zinc-blende aluminum nitride (+0.75% uniaxial strain along [111]) was studied in MEAM (force field), where its E_strained − E_unstrained equals 0.474 meV/atom and its σ_uniaxial (tensile > 0) equals 1.960 GPa.
Cu2NiSnSe4 (CNTSe) in No. 82 (+1.5% biaxial strain in the (110) plane, other dimensions held) was studied in GGA-PBEsol, where its DOS within ~0.2 eV of EF equals 0.733 states/eV per atom, its E_strained − E_unstrained equals 4.713 meV/atom and its mean in-plane stress (negative in compression) equals 2.235 GPa.
MnCoSn2O6 in No. 146 (-1.5% biaxial strain in the (0001) plane) was studied in rigid-ion Morse (force field) (remark: not the ground state), where its volume equals 11 Å3/atom.
Within GGA-PBE, SrTiO3 (STO) in No. 38 is found to have a theoretical Eg (direct) of 2.511 eV. In the lab, SrTiO3 (Pm-3m) shows a smallest direct gap of 3.85 eV (spectroscopic ellipsometry at room temperature).
Within GGA-PBEsol, Rb2Pd3Se4 in Fddd (-0.75% biaxial strain in the (001) plane) is found to have an a-axis length of 6.301 Å, a b-axis lattice constant of 11.00 Å, a ρ_calc of 5.695 g/cc, an average distance from each atom to its closest neighbor of 2.709 Å, a minimum first-shell distance around Se of 2.451 Å and a largest Se–ligand distance in the first coordination shell of 2.458 Å. In the lab, Rb2Pd3Se4 (Fddd) shows a = 11.076 Å (Guinier X-ray powder diffraction, on the paper's own axes).
Within PBE+D3(BJ), InOBr (indium oxybromide) in No. 59 is found to have a largest In–ligand distance in the first coordination shell of 2.269 Å.
Within GGA-PBEsol, AuTe2I in No. 51 (-2.4% uniaxial strain along [010], other dimensions held) (remark: doubtful) is found to have a DOS within ~0.2 eV of EF of 0.103 states/eV per atom.
Within PET-OMAD-S (machine-learned potential), MgZn7O8 in No. 160 (-1.5% biaxial strain in the (10-10) plane) is found to have an E_strained − E_unstrained of 2.954 meV/atom and a mean in-plane stress (negative in compression) of -2.656 GPa.
YTaO4 (yttrium tantalate) in No. 115 (at 6 GPa) was studied in PET-OMAD-S (machine-learned potential), where its volume equals 11 Å3/atom. As measured, YTaO4 (P2/c) at ambient pressure has a volume of 12.21 Å³/atom (diffraction).
Within WC, LaYCo4P4 in No. 12 (no spin) (remark: doubtful: it includes the strain energy of another functional's geometry) is found to have an energy difference ΔE relative to the calculation started from ferromagnetic (FM) order of 58.61 meV per Co atom.
Within GGA-PBE, B2 AuZn (at 12 GPa) is found to have a DOS within ~0.2 eV of EF of 0.227 states/eV per atom and an average band velocity magnitude at EF of 14.93 10⁵ m/s.
SrCaRu2O6 in No. 121 (+1% uniaxial strain along [100]) was studied in r²SCAN, where its DOS within ~0.2 eV of EF equals 0.779 states/eV per atom, its E_strained − E_unstrained equals 0.426 meV/atom and its σ_uniaxial (tensile > 0) equals 1.440 GPa.
Zr5Al2C3 in No. 166 (-1.6% uniaxial strain along [0001]) was studied in GGA-PBE, where its DOS within ~0.2 eV of EF equals 0.277 states/eV per atom.
Fe2Co2Pd3Ni in No. 10 was studied in EAM (force field), where its bulk elastic modulus equals 170 GPa.
Within LDA, MnZrO3 in No. 161 is found to have a largest on-site spin moment of 4.532 Bohr magnetons.
CaLaVO4 in Aem2 was studied in PBE+U, where its a-axis length equals 5.692 Å, its b-axis lattice constant equals 5.489 Å and its c equals 12.11 Å.
Within r²SCAN, InAl3C3 in No. 187 (remark: doubtful: it includes the strain energy of another functional's geometry) is found to have an enthalpy of formation of 0.2 eV/atom.
Within GGA-PBE, GaAs in P63/mmc is found to have a DOS within ~0.2 eV of EF of 0.448 states/eV per atom and an energy difference ΔE with respect to the wurtzite phase of 323.0 meV/atom.
Cd3HgTe4 in No. 215 (at 2 GPa) was studied in GGA-PBEsol, where its volume equals 33 Å3/atom.
Within GGA-PBEsol, Pb2BiNbO6 in No. 25 is found to have a volume of 17 Å3/atom.
Within MACE-MPA-0 (machine-learned potential), TiRhPdSn in F-43m (at 15 GPa) is found to have a volume of 15 Å3/atom.
wurtzite gallium nitride in No. 186 (at 8 GPa) was studied in GGA-PBEsol, where its εs equals 10. When GaN (wurtzite, P63mc) at ambient pressure is measured, the static permittivity is 8.9 (298 K).
Within SCAN, bismuthinite (bismuth(III) sulfide) is found to have a hole effective mass mh* harmonically averaged over directions of 1.340 m0.
Within PET-OMat-S (machine-learned potential), rock-salt barium selenide is found to have a volume of 37 Å3/atom. Measurements on it find a volume of 35.94 Å³/atom (diffraction).